Calculated properties

chalcopyrite-type ZnGeP2, Cd-for-Ge substitution, 1 in 8
functional: HSE
computed widest gap near the Fermi level: 1.465 eV
computed gap between filled and empty levels: 0.000 eV
experiment: undoped ZnGeP2 (I-42d): band gap 2.0 eV (single crystal, absorption edge and electroreflectance)

Ga2B5P6Sb (R3m)
functional: GGA-PBEsol
density of states within about 0.4 eV of the Fermi level: 0.070 states/eV per atom

W2TiMoTe8 (P3m1, trigonal), Bi-for-Te substitution (site 8 of 8), 1 in 24
functional: OFR2
density of states within about 0.4 eV of the Fermi level: 0.363 states/eV per atom

CoAgCu5 (P1, triclinic), Pd-for-Cu substitution (next to 1 Ag, 1 Co and 10 Cu), 1 in 20
functional: WC
remark: doubtful: it includes the strain energy of another functional's geometry
substitution energy: -0.34 eV

2H-MoS2, Ge-for-Mo substitution, 1 in 8
functional: r2SCAN+rVV10
lattice constant a: 3.222 Å
lattice constant c: 12.27 Å
mean distance from the doped site to its 6 nearest neighbours: 2.424 Å
change in volume per atom: 1.743 %

H2CuFe2As2O10 (P-1, triclinic)
functional: r2SCAN+rVV10
remark: not the ground state
largest spin moment on one atom: 4.032 μB

Na7PbLi8S8 (Cm, monoclinic), far pair
functional: PBEsol0
computed widest gap near the Fermi level: 2.130 eV
computed gap between filled and empty levels: 1.734 eV

delta-Pd2Al3 (P-3m1, trigonal), Pb-for-Al substitution (11-fold site), 1 in 27
functional: r²SCAN
lattice constant a: 4.238 Å
lattice constant c: 5.190 Å
mean distance from the doped site to its 11 nearest neighbours: 2.919 Å
change in volume per atom: 1.530 %

CsKHgTe (P4_222, tetragonal)
functional: HSE
formation energy: -0.84 eV/atom

Hf2TiMo3N6 (P1, triclinic), neutral N vacancy defect (site 1 of 2), 36-atom cell, from the pure elements
functional: HSE
remark: doubtful: it includes the strain energy of another functional's geometry
formation energy: 3.14 eV

MnAgIn2SeS3 (Cm)
functional: MACE-MPA-0 (machine-learned potential)
transverse speed of sound in a polycrystal: 1.536 km/s
elastic Debye temperature: 174.8 K

kesterite Cu2ZnGeS4, W-for-Zn substitution, 1 in 4
functional: MACE-MPA-0+D3(BJ) (machine-learned potential)
substitution energy: 2.99 eV

NaLiTe(100) surface (P4/nmm, tetragonal), 11.2 Å film
functional: WC
remark: doubtful: it includes the strain energy of another functional's geometry
surface energy: 0.42 J/m2

ZrNbTe4 (P-3m1, trigonal), vanadium-for-Nb substitution, 1 in 4
functional: rVV10
substitution energy: 0.27 eV

Ta2W5(0001) surface (R-3m, rhombohedral), 19.3 Å film
functional: r²SCAN
computed band gap: 0.00 eV

GeSiCSn (Pm, monoclinic), neutral Sn vacancy defect (site 1 of 2), 32-atom cell, from the pure elements
functional: GGA-PBEsol
formation energy: -0.01 eV

MnCr2GeTe6 (R3), Pb substituting for Cr (site 1 of 2), 1 in 6
functional: PBEsol+DMFT
largest lasting moment of a d shell in the paramagnet: 3.325 μB
largest instantaneous moment of a d shell: 3.560 μB

Mg2ZrIr3 (P2/m, monoclinic), Hf-for-Zr substitution, 1 in 8
functional: GGA-PBEsol
density of states within about 0.4 eV of the Fermi level: 0.314 states/eV per atom

BaRh2In(11-20) surface (R-3m, rhombohedral), 11.5 Å film
functional: r2SCAN+SOC
remark: doubtful: it includes the strain energy of another functional's geometry
surface energy: 0.97 J/m2

CsSnFBr2 (P2_1/m, monoclinic)
functional: HSE
volume: 33.1 Å³/atom

TiMoN2 (P63/mmc), neutral Mo vacancy, 32-atom cell
functional: r²SCAN
mean outward shift of the defect site's first shell of neighbours: 0.098 Å
largest shift of a host atom: 0.281 Å

HgAsP (R3m, rhombohedral)
functional: r²SCAN
volume: 26.0 Å³/atom

Sc3C2Sb (P63/mmc), neutral Sc-on-Sb antisite, 36-atom cell, from the pure elements
functional: r2SCAN-L
remark: doubtful: it includes the strain energy of another functional's geometry
formation energy: 0.97 eV

Nb2Co2SiGe (P-4m2)
functional: r²SCAN
mean electron effective mass: 0.25 m_e